| formula | space group | case | method | remark | result | observed |
|---|---|---|---|---|---|---|
| titanium molybdenum sulfide TiMoS₄ | No. 6 | - | rVV10 | - | density of states within about 0.4 eV of the Fermi level 0.621 states/eV per atom | - |
| intermetallic HfPdAgAl | No. 216 | - | DFT-LDA | without LO-TO splitting | top optical phonon 239 cm⁻¹ | - |
| LaNbO4 | P2/c | - | HSE06 hybrid DFT | - | theoretical band gap 4.94 eV | LaNbO4 (C2/c): optical gap = 4.35 eV (from a fit that allows for excitons, at an unstated temperature, by diffuse reflectance, on a powder) |
| Nb6MoW3 | Amm2 | - | PET-OMAD-S (machine-learned potential) | - | energy of formation -0.05 eV per atom | - |
| MgZn₃S₃Te | No. 156 | - | BEEF-vdW | - | volume 23.5 Å³ per atom | - |
| indium gallium nitride InGa₂N₃ | No. 44 | - | B1WC | - | theoretical band gap 1.76 eV | - |
| FrRb2Ag3Bi2 | R-3m | - | HSE06 hybrid DFT | without LO-TO splitting | top optical phonon 169 cm⁻¹ | - |
| calcium actinium gallium oxide CaAcGaO₄ | No. 107 | - | AM05 | - | mean electronic relative permittivity 4.389; long-wavelength refractive index (mean over directions) 2.095; birefringence (extraordinary less ordinary index) 0.010 | - |
| Mg₅STe₄ | No. 82 | - | r²SCAN+rVV10 | - | mean electron mass 0.20 electron masses | - |
| intermetallic TaNb₃W₂Zn₂ | No. 107 | - | HSE06 hybrid DFT | - | longitudinal speed of sound in a polycrystal 5.094 km/s; transverse speed of sound in a polycrystal 2.752 km/s; elastic Debye temperature 359.5 K | - |
| Ta6AlSi | Pm-3 | - | GGA-PBEsol | - | energy of formation -0.21 eV per atom | - |
| Zr₂SnS₅Se | No. 156 | at a pressure of 3 GPa | HSE06+D3(BJ) | - | theoretical band gap 0.92 eV | - |
| Hg₂Zn₃Se₄Te | No. 160 | under biaxial strain of +1% in the (0001) plane, other dimensions fixed | GGA-PBEsol | without LO-TO splitting | top optical phonon 219 cm⁻¹ | - |
| Ga₂SbSe₄ | No. 87 | - | HSE06 hybrid DFT | - | elastic constant C33 77.83 GPa; elastic constant C44 5.83 GPa; Poisson's ratio (Hill average) 0.207; longitudinal speed of sound in a polycrystal 2.539 km/s; transverse speed of sound in a polycrystal 1.544 km/s; elastic Debye temperature 169.3 K | - |
| MgZrO3 | R-3c | - | MACE-MPA-0 (machine-learned potential) | - | energy of formation -3.12 eV per atom | - |
| Cr2P2O7 | C2/m | - | HSE06 hybrid DFT | not the ground state | energy of formation -2.27 eV per atom | - |
| intermetallic ZnAg | No. 141 | - | MACE-MPA-0 (machine-learned potential) | - | energy of formation -0.05 eV per atom | ZnAg (Pm-3m): formation enthalpy = -13 kJ/mol, or -0.068 eV/atom |
| copper mercury indium telluride CuHg₂InTe₄ | No. 8 | under biaxial strain of +3.6% in the (010) plane | MACE-MPA-0 (machine-learned potential) | - | lowest optical phonon at the zone centre (negative if imaginary) 19.93 cm⁻¹ | - |
| BSeF | No. 38 | - | r²SCAN+D3(BJ) | - | lowest optical phonon at the zone centre (negative if imaginary) 73.15 cm⁻¹ | - |
| cesium beryllium phosphide CsBe₄P₃ | No. 123 | - | DFT-LDA | - | theoretical band gap 0.62 eV | - |
| SbSO | No. 139 | +2% [110] uniaxial strain, lateral dimensions fixed | PET-MAD-S 1.6 (machine-learned potential) | - | energy relative to the unstrained cell 3.889 meV/atom; uniaxial stress, positive in tension 3.572 GPa | - |
| SiN2 | Pa-3 | +2% uniaxial strain along [111], other dimensions held | GGA-PBEsol | - | lowest optical phonon at the zone centre (negative if imaginary) 396.0 cm⁻¹; mean electronic relative permittivity 5.652; long-wavelength refractive index (mean over directions) 2.377; birefringence (extraordinary less ordinary index) 0.028 | - |
| hafnium zirconium platinum nitride HfZrPtN | No. 187 | - | MACE-MPA-0 (machine-learned potential) | - | volume 15.6 Å³ per atom | - |
| intermetallic Ca₂Cu₂Sn | No. 65 | - | HSE06 hybrid DFT | - | density of states within about 0.2 eV of the Fermi level 0.372 states/eV per atom | - |
| YZn2AlSi | Imm2 | - | optB86b-vdW | - | energy of formation -0.41 eV per atom | - |
| indium gallium phosphide InGa₂P₃ | No. 36 | under biaxial strain of -2.4% in the (100) plane | GFN1-xTB (tight binding) | - | energy relative to the unstrained cell 12.04 meV/atom; mean in-plane stress, positive in tension -3.444 GPa | - |
| Hg₂MgSTe₂ | No. 8 | - | r2SCAN meta-GGA | - | lowest optical phonon at the zone centre (negative if imaginary) 19.95 cm⁻¹ | - |
| Mg2Cd | C2/c | on the lattice of Mg2Rh | HISS | - | theoretical band gap 0.00 eV | - |
| ZrS2 | Pbca | - | GW (G0W0@r²SCAN) | - | theoretical smallest direct gap 1.843 eV | - |
| SnFBr | C2/m | at 8 GPa | DFT-LDA | without LO-TO splitting | top optical phonon 286 cm⁻¹ | - |
| hafnium tin oxide Hf₂Sn₂O | No. 123 | - | r2SCAN meta-GGA | - | lowest optical phonon at the zone centre (negative if imaginary) 25.99 cm⁻¹ | - |
| gallium sulfide Ga₂S₅ | No. 12 | - | DFT-LDA | - | hole mass (harmonic mean over directions) 0.825 m_e; highest zone-centre vibration of the computed cell 417.7 cm⁻¹ | - |